{"formula": "B1 strontium oxide", "xc": "revPBE", "remark": "without LO-TO splitting", "highest-frequency Γ mode without LO–TO splitting [1/cm]": 177, "expt.": "highest zone-centre phonon 224 cm⁻¹"}
{"formula": "β-Bi2Mo2O9", "xc": "LDA", "remark": "without LO-TO splitting", "highest-frequency Γ mode without LO–TO splitting [1/cm]": 912}
{"formula": "orthorhombic antimony triselenide", "xc": "vdW-DF2", "remark": "without LO-TO splitting", "highest-frequency Γ mode without LO–TO splitting [1/cm]": 200, "expt.": "highest zone-centre phonon 213 cm⁻¹ (at 300 K, by Raman spectroscopy, on a single crystal)"}
{"formula": "tetragonal magnesium fluoride", "xc": "optB86b-vdW", "remark": "without LO-TO splitting", "highest-frequency Γ mode without LO–TO splitting [1/cm]": 503, "expt.": "highest zone-centre phonon 515 cm⁻¹ (polarized Raman scattering at room temperature)"}
{"formula": "rocksalt chromium nitride", "sg": "Fm-3m", "xc": "BLYP", "remark": "without LO-TO splitting", "highest-frequency Γ mode without LO–TO splitting [1/cm]": 503, "expt.": "CrN (Fm-3m): highest zone-centre phonon 403 cm⁻¹ (film, 300 K, far-infrared ellipsometry)"}
{"formula": "scheelite calcium tungstate", "xc": "GGA-PBE", "remark": "without LO-TO splitting", "highest-frequency Γ mode without LO–TO splitting [1/cm]": 892, "expt.": "highest zone-centre phonon 912 cm⁻¹ (scheelite, quoted from earlier observation)"}
{"formula": "zircon-type LuVO4", "sg": "I41/amd", "xc": "MS2", "remark": "without LO-TO splitting", "highest-frequency Γ mode without LO–TO splitting [1/cm]": 918, "expt.": "highest zone-centre phonon 899 cm⁻¹ (Raman)"}
{"formula": "cubic strontium fluoride", "xc": "HSE06", "remark": "without LO-TO splitting", "highest-frequency Γ mode without LO–TO splitting [1/cm]": 280, "expt.": "highest zone-centre phonon 383 cm⁻¹ (fluorite, 300 K)"}